Simulation summary

| compound | space group | case | experimental value | theory | remark | V/N [Å³ per atom] |
|---|---|---|---|---|---|---|
| ZrSi6C3Ge4 | Cm | - | - | SevenNet-0 (machine-learned potential) | doubtful: it relaxed to a cell whose proportions differ from the given one's by over 8% | 15.0 |
| orthorhombic CaCdTi4O8 | #38 | - | - | GFN1-xTB (tight binding) | - | 9.7 |
| rhombohedral Hg2SSe | #160 | R3m ordered phase, 25% dissimilar pairs | - | r²SCAN | - | 27.9 |
| triclinic AlIn2Se3 | #1 | uniaxial strain ε = +1.2% along [010] | - | SevenNet-0+D3(BJ) (machine-learned potential) | - | 28.2 |
| monoclinic C8H4Cl2N2 | #15 | under 1 GPa | C8H4Cl2N2 (C2/c) at ambient pressure: volume = 12.25 Å³/atom (120 K, diffraction) | r2SCAN+D3(BJ)-ATM | - | 11.2 |
| trigonal Ga4P2AsSb | #156 | (0001)-plane biaxial strain: +1.5% | - | SevenNet-l3i5 (machine-learned potential) | - | 24.0 |
| tetragonal Sr2CaRuO6 | #87 | - | - | HSE06 | - | 13.5 |
| trigonal HfCr3Al2C2 | #156 | - | - | SevenNet-l3i5 (machine-learned potential) | - | 12.7 |
| monoclinic W2ReS4Se2 | #8 | under 4 GPa | - | rev-vdW-DF2 | - | 17.4 |
| wadsleyite (magnesium orthosilicate) | #74 | - | volume = 9.63 Å³/atom (diffraction) | GGA-PBEsol | - | 9.6 |
| tetragonal MgCo4In3 | #123 | - | - | r²SCAN | - | 14.3 |
| monoclinic ZnAl2GeN4 | #6 | - | - | r²SCAN | - | 10.9 |
| Mn2FePtPd2 | P4mm | - | - | MACE-MPA-0 (machine-learned potential) | not the ground state | 14.8 |
| orthorhombic Cu5Sn | #65 | under 8 GPa | - | PET-OMat-S (machine-learned potential) | - | 12.8 |
| vacancy-ordered double perovskite Rb2SeBr6 | #225 | uniaxial strain ε = -2.4% along [111] | - | r²SCAN | - | 32.9 |
| NaCuCdS2 | P3m1 | at 1.5 GPa | - | r2SCAN+rVV10 | - | 19.1 |
| monoclinic CsTlIn2ICl3 | #8 | - | - | r²SCAN | - | 36.9 |
| tetragonal Eu2STe | #123 | - | - | GGA-PBEsol | - | 28.2 |
| rhombohedral Zr2AuIn3 | #166 | - | - | GGA-PBEsol | - | 20.6 |
| rhombohedral Hg3ZnSTe3 | #160 | - | - | PET-OMat-S (machine-learned potential) | - | 32.3 |
| hexagonal ScHf3C2Te2 | #187 | - | - | r²SCAN | - | 17.7 |
| tetragonal Hf4MoN4 | #87 | - | - | r2SCAN+SOC | - | 12.3 |
| triclinic Sb4Ta2O11 | #2 | - | - | GGA-PBEsol | - | 14.3 |
| tetragonal CuAgHgSiS4 | #82 | - | - | HSE06 | - | 20.9 |
| monoclinic Ca2LaInS4 | #10 | - | - | PET-OMat-S+D3(BJ) (machine-learned potential) | - | 24.7 |
| monoclinic Na2AlNiO4 | #10 | - | - | r²SCAN | not the ground state | 9.5 |
| trigonal HgCdSe2 | #156 | - | - | MACE-MPA-0 (machine-learned potential) | - | 30.7 |
| monoclinic ZrTi2WC4 | #12 | - | - | SOGGA11 | - | 11.0 |
| Ruddlesden–Popper Sr3V2O7 | - | uniaxial strain ε = +3.6% along [100] | - | r²SCAN | - | 12.7 |
| MgAg2GeTe4 | I-42m | - | - | GGA-PBEsol | - | 31.0 |
| LiSc2NbO6 | R3 | - | - | GGA-PBEsol | - | 11.4 |
| cubic LiHfRhPb | #216 | - | - | PET-OMat-S (machine-learned potential) | - | 17.4 |